First-principles data

| Crystal | Space group | measured | Method | Result |
|---|---|---|---|---|
| PbFCl-type SrFCl | - | C11 = 93.8 GPa (ultrasonic and Brillouin scattering), C12 = 29.6 GPa (ultrasonic and Brillouin scattering), C33 = 76.8 GPa (ultrasonic and Brillouin scattering) | PET-OMAD-S (machine-learned potential) | G_VRH 25.95 GPa; VRH Young's modulus 66.91 GPa; elastic modulus C11 91.61 GPa; elastic modulus C12 26.15 GPa; elastic modulus C13 41.65 GPa; elastic modulus C33 73.51 GPa |
| B2 cobalt aluminide | Pm-3m, cubic | Young's modulus = 300 GPa (B2, 250 K) | DFT (PBEsol) | G_VRH 123.3 GPa; VRH Young's modulus 305.4 GPa; elastic modulus C11 315.5 GPa; elastic modulus C12 133.8 GPa; elastic modulus C44 151.3 GPa; νH 0.238 |
| InAlP2 | P3m1 | - | PET-OMAD-S (machine-learned potential) | G_VRH 34.19 GPa; VRH Young's modulus 88.70 GPa; elastic modulus C11 120.0 GPa; elastic modulus C12 54.25 GPa; elastic modulus C13 40.27 GPa; elastic modulus C33 146.9 GPa |
| ordered PbTe0.25Se0.75 | Pm-3m, cubic | - | DFT-LDA | G_VRH 30.82 GPa; VRH Young's modulus 78.54 GPa; maximum zone-centre vibrational frequency of the computational cell 116.3 1/cm; enthalpy of mixing ΔH_mix from the Fm-3m end members PbSe and PbTe 27.42 meV atom⁻¹; νH 0.274; aggregate compressional wave velocity VP 3.401 km/s |